Calculated properties

beta-Si3N4, uniaxial [0001] strain of +1.5%; non-SCC DFTB (tight binding) (remark: without LO-TO splitting); highest-frequency Γ mode without LO–TO splitting 1129 cm-1; vs experiment: unstrained Si3N4 (P63/m): highest zone-centre phonon 1047 cm⁻¹ (Raman)
trigonal Cd2AsCl in P3m1, No. 156, uniaxial [0001] strain of +1%; MACE-MPA-0 (machine-learned potential) (remark: doubtful: it relaxed to a cell whose proportions differ from the given one's by over 8%; without LO-TO splitting); highest-frequency Γ mode without LO–TO splitting 207 cm-1